| crystal | space group | theory | remark | result | lab value |
|---|---|---|---|---|---|
| Cs<sub>2</sub>Mg<sub>3</sub>Te<sub>4</sub> | Ibam | r2SCAN+rVV10 | - | formation energy -1.23 eV per atom | - |
| Sr<sub>2</sub>Si | P-62m | the learned potential PET-MAD, at its own relaxed structure and not DFT's | - | equilibrium volume predicted by a machine-learned interatomic potential 33.42 A^3/atom; ML-potential energy of formation for structures optimised with the same potential -0.431 eV per atom; machine-learned force field energy above the hull of competing phases at MLFF-optimised geometries 48 meV atom⁻¹ | Sr2Si (Pnma): volume = 33.35 Å³/atom (diffraction), formation enthalpy = -119.1 kJ/mol (powder, 298 K, Knudsen effusion mass spectrometry and weight loss) |
| Ca2RuO5 | P21/c | r2SCAN+rVV10 | - | formation energy -2.23 eV per atom | - |
| FeInIrS<sub>5</sub> | P2/m | r2SCAN+rVV10 | - | formation energy -0.55 eV per atom | - |
| AsF | P3<sub>1</sub> | r2SCAN+rVV10 | - | V/N 19.4 A^3/atom | - |
| Sr2Al6O11 | Pnnm | r2SCAN meta-GGA | - | calculated density 3.79 g/cm^3; decomposition energy ΔE<sub>d</sub> (compound minus competing phases) -3 meV atom⁻¹; cohesive energy per atom 6.30 eV per atom | - |
| FeCoAl<sub>3</sub> | P3m1 | r2SCAN meta-GGA | - | net magnetic moment μ 0.00 μB per atom | - |
| GeW<sub>2</sub>O<sub>7</sub> | P2<sub>1</sub> | r2SCAN+U+rVV10 | - | formation energy -2.02 eV per atom | - |
| Ni<sub>18</sub>GaO<sub>38</sub> | R-3 | r2SCAN meta-GGA | the magnetic order is undecided | net magnetic moment μ 0.02 μB per atom | - |
| K<sub>2</sub>Ba<sub>3</sub>Nb<sub>2</sub>Re<sub>2</sub>O<sub>13</sub> | C2/m | r2SCAN meta-GGA | - | net magnetic moment μ 0.00 μB per atom | - |
| LaPtAl | P-6m2 | r2SCAN, harmonic | - | min ω<sub>opt</sub>(Γ) (r2SCAN, < 0 if imaginary) 82 cm⁻¹; r2SCAN frequency of the highest-lying Γ phonon before the LO-TO correction 294 cm⁻¹; DFT (r2SCAN) frequency of the lowest-lying period-doubling lattice mode (imaginary taken as negative) -21 cm⁻¹; most negative vibrational frequency with the r2SCAN meta-GGA (0 if all frequencies are real) -21 cm⁻¹; highest phonon frequency calculated with r2SCAN 299 cm⁻¹ | - |
| LaPd<sub>2</sub>VO<sub>6</sub> | P-1 | r2SCAN meta-GGA | - | formation energy -2.11 eV per atom | - |
| ZnMn<sub>2</sub>SiS<sub>5</sub> | P2<sub>1</sub> | r2SCAN+rVV10 | - | formation energy -0.93 eV per atom | - |
| Cs<sub>3</sub>Mn<sub>3</sub>InAsF<sub>9</sub> | I-42m | r2SCAN meta-GGA | - | largest local moment 4.28 Bohr magnetons; μ<sub>0M</sub> 0.00 T; energy of the lowest non-ferromagnetic order relative to the ferromagnetic state -29 meV per magnetic atom | - |
| Mn2Ga2Al2Te7Se | Pm | r2SCAN+rVV10 | - | largest local moment 4.26 Bohr magnetons; μ<sub>0M</sub> 0.00 T; energy of the lowest non-ferromagnetic order relative to the ferromagnetic state -73 meV per magnetic atom | - |
| Mg<sub>2</sub>SiO<sub>4</sub> | Cmc2<sub>1</sub> | r2SCAN meta-GGA | - | modulus of rigidity 103 GPa; Young's modulus E 261 GPa | Mg2SiO4 (olivine, Pnma): shear modulus = 81.2 GPa (single crystal, 298 K, Hill average of single-crystal constants, resonance); Mg2SiO4 (orthorhombic, Pnma): Young's modulus = 201 GPa (polycrystal, 293 K, isotropic average from single-crystal data) |